Calculated properties

## MoC (molybdenum monocarbide) (Fm-3m), on the lattice of VC
DFT (PBE) results
density of states within about 0.2 eV of the Fermi level: 0.525 states/eV per atom

## YGaAl2O6 (R32), R3 order with 25% unlike pairs
DFT (PBE) results
energy relative to the R3 order with 100% unlike pairs: 71.72 meV/atom

## Fe2PtPd9 (P4/mmm)
MACE-MPA-0 (machine-learned potential) results
volume: 15.0 Å³/atom

## Ag7MnAs4 (P-42m)
DFT (PBE) results
volume: 21.0 Å³/atom

## O3-LCO, +0.5% uniaxial strain along [0001]
r2SCAN meta-GGA results
calculated smallest direct gap: 1.865 eV

## Li2TeO3 (lithium tellurite) (Cc), +0.5% biaxial strain in the (100) plane
DFT-LDA results
electron effective mass: 0.87 m_e

## Hf2ZrNbO8 (Pmm2)
DFT (PBE) results
volume: 11.2 Å³/atom

## HfGeSi2O8 (Imm2), -2% biaxial strain in the (001) plane
AM05 results
electron effective mass: 0.40 m_e

## MgTiS3 (P1), +0.75% shear strain between [100] and [010]
r2SCAN meta-GGA results
remark: doubtful: the differences between the cells may be largely numerical noise or rounding
calculated smallest direct gap: 0.398 eV

## ZrTa (Cmmm)
DFT (PBEsol) results
volume: 19.4 Å³/atom

## NaLiAu2Te2 (P-3m1)
DFT (PBE) results
calculated band gap: 0.00 eV

## Ag2CuAl (P3m1), -1.6% uniaxial strain along [11-20]
PET-MAD-S 1.6 (machine-learned potential) results
energy relative to the unstrained cell: 1.352 meV/atom
uniaxial stress, positive in tension: -1.855 GPa

## Nb3AsP2 (Cm)
DFT (PBEsol) results
remark: doubtful: the average over energy may be far from the value at the Fermi level itself, and can even change the other way
density of states within about 0.4 eV of the Fermi level: 0.279 states/eV per atom

## Ba3ZnP2Se (P4/mmm)
MACE-MPA-0 (machine-learned potential) results
shear modulus (Hill average): 18.58 GPa
Young's modulus (Hill average): 48.07 GPa
elastic constant C11: 64.90 GPa
elastic constant C12: 33.68 GPa
elastic constant C13: 17.31 GPa
elastic constant C33: 82.26 GPa

## TiNbI8 (C2)
PBE+D3(BJ) results
density: 5.324 g/cm³
mean distance to the nearest neighbour: 2.687 Å
lattice constant a: 13.09 Å
lattice constant b: 8.026 Å
lattice constant c: 6.863 Å
β of the conventional cell: 90.66 °

## Ag2CuPb (P-6m2), at 4 GPa
DFT (PBE) results
density of states within about 0.2 eV of the Fermi level: 0.337 states/eV per atom

## B2 cobalt aluminide
DFT-LDA results
bulk modulus: 208 GPa
lab value: bulk modulus 162 GPa (CsCl type)

## ordered Sn0.25Si0.25Ge0.5 (P3m1), P3m1 order with 17% unlike pairs
DFT (PBEsol) results
energy relative to the P3m1 order with 33% unlike pairs: -0.084 meV/atom

## Sn2GeSiO8 (Pm)
GW (G0W0@PBE) results
calculated band gap: 2.82 eV

## PTeSbSe2, freestanding sheet, on the lattice of PTeAsSe2
r2SCAN meta-GGA results
calculated smallest direct gap: 0.533 eV

## MgO (magnesia) (R-3m), +1.5% biaxial strain in the (0001) plane
DFT (PBEsol) results
calculated smallest direct gap: 3.696 eV
lab value: unstrained MgO (cubic, Fm-3m): band gap 7.5 eV

## ordered Zr0.25Ti0.75O2 (Cm), -3% biaxial strain in the (100) plane
MACE-MPA-0+D3(BJ) (machine-learned potential) results
volume: 12.5 Å³/atom

## Rb2SbNbO6 (Fm-3m)
rSCAN results
electron effective mass: 0.33 m_e

## ZnGe2HfO5 (P3m1)
DFT-LDA results
remark: doubtful
electron effective mass: 0.65 m_e

## EuH2 (Pnma), +0.75% biaxial strain in the (001) plane
DFT (PBEsol) results
lattice constant a: 5.977 Å
lattice constant b: 3.655 Å
lattice constant c: 6.869 Å
density: 6.816 g/cm³
mean distance to the nearest neighbour: 2.346 Å
shortest distance from H to its first shell of neighbours: 2.287 Å
lab value: EuH2 (Pnma): a = 6.239, b = 3.796, c = 7.196 Å (diffraction, on the paper's own axes)

## CaCN2 (calcium cyanamide) (R-3m)
MACE-MPA-0 (machine-learned potential) results
remark: without LO-TO splitting
highest zone-center phonon: 2050 cm-1
lab value: highest zone-centre phonon 2031 cm⁻¹ (powder, IR absorption)

## AlN (aluminum nitride)
DFT-LDA results
calculated smallest direct gap: 4.374 eV
lab value: band gap 6.0 eV (direct)

## Al4Te2SeS (P3m1), +1.6% biaxial strain in the (0001) plane
PBE+D3(BJ) results
energy relative to the unstrained cell: 3.923 meV/atom
mean in-plane stress, positive in tension: 1.474 GPa

## ordered Hf0.5Zr0.5C (R-3m)
revPBE results
density of states within about 0.2 eV of the Fermi level: 0.142 states/eV per atom

## Ba4HfSnTi2O12 (Amm2)
DFT (PBEsol) results
volume: 13.6 Å³/atom

## AgCd2AlS4 (Pmn2_1)
PET-MAD-S 1.6 (machine-learned potential) results
remark: without LO-TO splitting
highest zone-center phonon: 439 cm-1

## AgMo3 (Cmmm)
DFT (PBE) results
lowest optical phonon at the zone centre (negative if imaginary): 23.04 cm⁻¹